DFT results

With GGA-PBEsol, we obtain for gamma-TaNO (+0.8% uniaxial strain along [100]) a unit-cell parameter a of 13.16 Å, a unit-cell parameter b of 3.854 Å, a c-axis length of 6.694 Å, a ρ_calc of 8.669 g/cm3, a nearest-neighbor distance averaged over all atoms of 1.948 Å and a distance from oxygen to the closest atom in its first coordination shell of 1.912 Å. In experiments on TaNO (C2/m), a = 12.931, b = 3.874, c = 6.698 Å (powder X-ray diffraction, on the paper's own axes).